Computed values

## Rb4CaY2HfO8 (Cmce)
G0W0@r2SCAN results
theoretical band gap by G0W0: 6.07 eV

## Mo4Ni6AlSi (No. 166)
r2SCAN meta-GGA results
shear modulus: 142 GPa
Young's modulus: 358 GPa

## alpha-gallium oxide (No. 167)
r2SCAN+rVV10 results
bulk modulus: 240 GPa
experiment: bulk modulus = 220 GPa (powder, synchrotron X-ray diffraction in a diamond-anvil cell)

## NiCu10ZnGe4 (P21/m), (010) surface, no spin
r2SCAN meta-GGA results
surface energy: 1.05 J/m²